{"compound": "BaSrNBr", "space_group": "R3m", "method": "HSE06", "volume [Å³/atom]": 27}
{"compound": "orthorhombic Pa2Pd2Sn", "space_group": "No. 65", "method": "r²SCAN", "volume [Å³/atom]": 22}
{"compound": "orthorhombic Y2Ga3", "space_group": "No. 63", "method": "r²SCAN", "volume [Å³/atom]": 22}
{"compound": "InAlN2", "space_group": "Pna21", "method": "HSE06", "volume [Å³/atom]": 13}
{"compound": "ScInO3", "space_group": "R-3", "method": "HSE06", "volume [Å³/atom]": 12}
{"compound": "NbW4", "space_group": "R-3m", "method": "r²SCAN", "volume [Å³/atom]": 16}
{"compound": "DyTaO4", "space_group": "P-1", "method": "r²SCAN", "volume [Å³/atom]": 12, "expt.": "DyTaO4 (P2/c): volume = 12.36 Å³/atom (diffraction)"}
{"compound": "trigonal TbCuTe2", "space_group": "No. 156", "method": "r2SCANh", "volume [Å³/atom]": 28}
{"compound": "tetragonal Mg3MnO4", "space_group": "No. 139", "method": "r2SCAN+U", "volume [Å³/atom]": 10}
{"compound": "orthorhombic Ba2CoO4", "space_group": "No. 62", "method": "r²SCAN", "volume [Å³/atom]": 17, "expt.": "volume = 16.52 Å³/atom (diffraction)"}
{"compound": "monoclinic K2CeMnO4", "space_group": "No. 10", "method": "r2SCAN+U", "volume [Å³/atom]": 15}
{"compound": "monoclinic CaNiRuB2", "space_group": "No. 15", "method": "r²SCAN", "volume [Å³/atom]": 13}
{"compound": "tetragonal Ti2Ge", "space_group": "No. 140", "method": "r²SCAN", "volume [Å³/atom]": 16}
{"compound": "hexagonal SrGaGe", "space_group": "No. 194", "method": "r2SCAN+rVV10", "volume [Å³/atom]": 25}
{"compound": "hexagonal YInO3", "space_group": "No. 185", "method": "r²SCAN", "volume [Å³/atom]": 14, "expt.": "volume = 13.86 Å³/atom (diffraction)"}
{"compound": "orthorhombic BaSO4", "space_group": "No. 62", "method": "r2SCAN+rVV10", "volume [Å³/atom]": 14, "expt.": "volume = 14.44 Å³/atom (293 K, diffraction)"}
{"compound": "tetragonal TmCo2Ge2", "space_group": "No. 139", "method": "PBEsol", "volume [Å³/atom]": 15}
{"compound": "rhombohedral Ba3Sr4O7", "space_group": "No. 166", "method": "r²SCAN", "volume [Å³/atom]": 19}
{"compound": "Fe(SCN)2", "space_group": "C2/m", "method": "r²SCAN", "volume [Å³/atom]": 17, "expt.": "volume = 16.92 Å³/atom (10 K, diffraction)"}
{"compound": "AgScTe2", "space_group": "P-421m", "method": "r²SCAN", "volume [Å³/atom]": 27}
{"compound": "cubic SrPtSi", "space_group": "No. 198", "method": "r²SCAN", "volume [Å³/atom]": 23}
{"compound": "orthorhombic BiInS3", "space_group": "No. 62", "method": "r2SCAN+rVV10", "volume [Å³/atom]": 24}
{"compound": "trigonal CaSiTeO6", "space_group": "No. 149", "method": "r²SCAN", "volume [Å³/atom]": 12}
{"compound": "Zr3Ru4In", "space_group": "R-3m", "method": "r²SCAN", "volume [Å³/atom]": 17}